When Zr3TiO8 [Amm2] is calculated with GW (G0W0@PBE), the calculated lowest direct bandgap is 4.433 eV. We ran HSE on Ga₃Al₄P₇ [R3m] (R3m ordering, 43% unlike pairs) and found that its calculated lowest direct bandgap is 2.845 eV. When SnSiO₄ [P2₁/c] (+2% strain along [100], no Poisson relaxation) is calculated with HSE06@PBE, the calculated lowest direct bandgap is 3.718 eV. In the lab, MgGeN2 (Pna21) shows a band gap of 4.28 eV (film, optical transmittance). When magnesium germanium nitride [P3m1] (under biaxial strain of -2.25% in the (0001) plane) is calculated with GW (G0W0@PBE), the calculated lowest direct bandgap is 1.496 eV. We ran HSE on LiAgCSe₃ [Cc] and found that its calculated lowest direct bandgap is 2.090 eV. In experiments on unstrained SiC (cubic, F-43m), the smallest direct gap is 6.0 eV (300 K). We ran PBE0@PBE on 4H-SiC [P63mc] (+2% biaxial strain in the (11-20) plane, other dimensions held) and found that its calculated lowest direct bandgap is 4.914 eV. We ran LAK on Si₂C₃ [I4̄m2] (-2.4% [001] uniaxial strain) and found that its calculated lowest direct bandgap is 2.134 eV. We ran HSE06@PBE on Zn₂InAlO₅ [P6₃/mmc] ((0001) in-plane biaxial strain of +2%, no out-of-plane cell relaxation) and found that its calculated lowest direct bandgap is 3.328 eV. When ZnSn₃O₄ [I4mm] (-2% [001] uniaxial strain) is calculated with PBE+D3(BJ), the calculated lowest direct bandgap is 1.774 eV. When AuGaBr₄ [C2/m] (keeping the AuInBr₄ lattice) is calculated with HSEsol, the calculated lowest direct bandgap is 1.458 eV. We ran GGA-PBE on ScB₂AlN₄ [P4̄2m] and found that its calculated lowest direct bandgap is 2.739 eV. Measurements on unstrained Hf2SSe3 (alloy, P-3m1) find a band gap of 1.35 eV (300 K, optical absorption edge). When Hf₂SSe₃ [P3m1] (under biaxial strain of -0.5% in the (0001) plane) is calculated with B3LYP, the calculated lowest direct bandgap is 2.350 eV.